Computed values

| crystal | symmetry | case | theory | remark | result | experiment |
|---|---|---|---|---|---|---|
| rhombohedral Ca2FeNbO6 | R3 | - | r2SCAN+U | - | largest atomic magnetic moment 3.95 μB; saturation magnetization 0.00 T; E(lowest non-FM order) − E(FM) -1 meV per magnetic atom | - |
| monoclinic NaVO2F2 | P2_1 | - | r2SCAN meta-GGA | - | E_f -2.8 eV per atom | - |
| rhombohedral Ba2Au2Te2S | R-3m | - | GGA-PBE | - | E_f -1.1 eV per atom | - |
| tetragonal LaPdSi3 | I4mm | - | r2SCAN+rVV10 | - | crystal density 6.00 g/cc; decomposition energy ΔEd (compound minus competing phases) -3 meV per atom; atomization energy per atom 5.37 eV per atom; DOS(EF) 0.25 per eV per atom | - |
| monoclinic CsAgP2S6 | C2 | - | HSE06 hybrid DFT | - | computed energy band gap 3.2 eV | - |
| monoclinic TlBSe3 | Cc | - | DD-RSH-CAM with spin-orbit coupling | - | computed energy band gap 1.8 eV | - |
| tetragonal KAg2PS4 | I-42m | - | HSE06 hybrid DFT | - | computed energy band gap 2.3 eV | optical gap = 2.92 eV (at an unstated temperature, from a Tauc plot) |
| cubic NaSbF6 (sodium hexafluoroantimonate) | Fm-3m | - | DD-r2SCANH with spin-orbit coupling | - | DD-r²SCANH direct–fundamental gap difference Eg,dir − Eg 0.00 eV | - |
| hexagonal CsKPa2Se6 | P-6m2 | - | r2SCAN+rVV10 | - | volume per atom 35 Å³ per atom | - |
| orthorhombic Ba2CeO4 | Pbam | - | r2SCAN meta-GGA | - | E_f -3.2 eV per atom | - |
| GdPd6Tl | Fm-3m | - | r2SCAN meta-GGA | - | largest atomic magnetic moment 7.01 μB; saturation magnetization 0.61 T; magnitude of the spin polarization at the Fermi level 6 %; E(lowest non-FM order) − E(FM) 6 meV per magnetic atom | - |
| tetragonal Sc2Rh | I4/mmm | - | GGA-PBE | - | volume per atom 20 Å³ per atom | - |
| Rh2Pd2AuIn6 | P4/mmm | - | GGA-PBE | - | shear modulus 26 GPa; elastic modulus (E) 72 GPa | - |
| hexagonal TlBiCdTe3 | P6_3mc | - | r2SCAN+rVV10 | - | bulk modulus B 36 GPa | - |
| Mn3PtC | Pm-3m | - | r2SCAN meta-GGA | - | E_f -0.3 eV per atom | - |
| rhombohedral Na4CrSe2Br3 | R-3m | - | r2SCAN meta-GGA | the magnetic order is undecided | net magnetic moment μ 0.0 μB per atom | - |
| rhombohedral Sn3Ir2Se3 | R-3 | - | GGA-PBE | - | volume per atom 24 Å³ per atom | - |
| VBr5 | C2/m | - | HSE06 hybrid DFT | - | computed energy band gap 1.3 eV | - |
| trigonal Ba3CdOs2O9 | P-3m1 | - | r2SCAN meta-GGA | - | net magnetic moment μ 0.0 μB per atom | - |
| hexagonal SmBeHS2 | P6_3mc | - | r2SCAN meta-GGA | - | volume per atom 16 Å³ per atom | - |
| tetragonal Pt3Ga | I4/mcm | - | r2SCAN meta-GGA | - | shear modulus 63.5 GPa; elastic modulus (E) 175 GPa | - |
| tetragonal BaS3 (barium trisulfide) | P-42_1m | - | r2SCAN+rVV10 | - | crystal density 3.95 g/cc; decomposition energy ΔEd (compound minus competing phases) -53 meV per atom; atomization energy per atom 4.18 eV per atom | density = 3.94 g/cm³ (single crystal, X-ray density, X-ray diffraction) |
| monoclinic Li2NiFeO4 | C2/c | - | r2SCAN+U | - | crystal density 4.57 g/cc; decomposition energy ΔEd (compound minus competing phases) 26 meV per atom | - |
| orthorhombic V3Mn6AlSi2 | Immm | double counting: fixed, kelvin: 600 | PBEsol+DMFT at 600 K with a fixed double counting, paramagnetic | - | DMFT gap in the paramagnetic phase 0.0 eV; DMFT quasiparticle mass enhancement m*/mb 2.1; coefficient of the T-linear electronic heat capacity per formula unit in DMFT 67.1 mJ/(mol K²); largest long-lived local moment along one axis in paramagnetic DMFT 1.0 μB; maximum instantaneous local moment along a single axis (DMFT) 2.26 μB | - |
| monoclinic SrV2O6 (strontium metavanadate) | C2/m | - | r2SCAN meta-GGA | - | shear modulus 31 GPa; elastic modulus (E) 71 GPa | - |
| rhombohedral V2CN | R-3m | no spin | r2SCAN meta-GGA | - | volume per atom 9 Å³ per atom | - |
| monoclinic Ag2RuTaO6 | P2_1/c | - | r2SCAN meta-GGA | - | volume per atom 12 Å³ per atom | - |
| rhombohedral Cs2Ac3SbPo4 | R-3m | - | the RPA on the volume (on PBEsol's orbitals) | - | equilibrium volume V0 within the random phase approximation (RPA) 45.15 Å³ per atom | - |
| Ni(OH)2 | Pmn21 | - | HSE06 hybrid DFT | - | E_f -1.2 eV per atom | Ni(OH)2 (C6 type, P-3m1): formation enthalpy = -128.6 kcal/mol, or -1.115 eV/atom (298 K) |
| orthorhombic calcium chloride | Pnnm | - | HSE06 hybrid DFT | - | computed smallest direct gap 7.03 eV | band gap = 10.5 eV (single crystal, XPS and quantum yield) |
| triclinic Hg3O2Cl2 | P-1 | - | r2SCAN+rVV10 | - | E_f -0.6 eV per atom | - |
| hexagonal BaZnGe | P6_3/mmc | - | r2SCAN meta-GGA | - | E_f -0.6 eV per atom | - |